Computed values

hybrid DFT (HSE06) run on Au₂S in Pn3̄m, No. 224 finished: calculated energy gap = 2.46 eV
GW (G₀W₀@PBE) run on 2H-SiC, pressure: 4 GPa finished: calculated energy gap = 3.11 eV [measured: SiC (2H, P63mc) at ambient pressure: band gap = 3.2 eV]
GW (G₀W₀@PBE) run on CsO₃Cl in R3m, No. 160, lattice fixed to that of RbO₃Cl (remark: doubtful: the step to a band edge, which was taken from another method's bands, may not hold here) finished: calculated energy gap = 8.30 eV
HSE06@PBE run on vacancy-ordered double perovskite Cs2SnCl6 in Fm-3m, -0.5% biaxial strain in the (001) plane finished: calculated energy gap = 4.00 eV [measured: unstrained Cs2SnCl6 (Fm-3m): optical gap = 4.66 eV (diffuse reflectance)]
WC run on BN in F4̄3m, No. 216, pressure: 8 GPa finished: calculated energy gap = 4.38 eV [measured: BN (zinc blende, F-43m) at ambient pressure: band gap = 6.1 eV (indirect)]
rSCAN run on Na3OCl in Pm-3m finished: calculated energy gap = 2.67 eV
DFT (r2SCAN) run on Be₅Pt in F4̄3m, No. 216, lattice fixed to that of Be₅Co finished: calculated energy gap = 0.22 eV
PBE0@PBE run on ZnSe, +1% (001) biaxial strain finished: calculated energy gap = 3.03 eV [measured: unstrained ZnSe (F-43m): band gap = 2.7 eV (bulk)]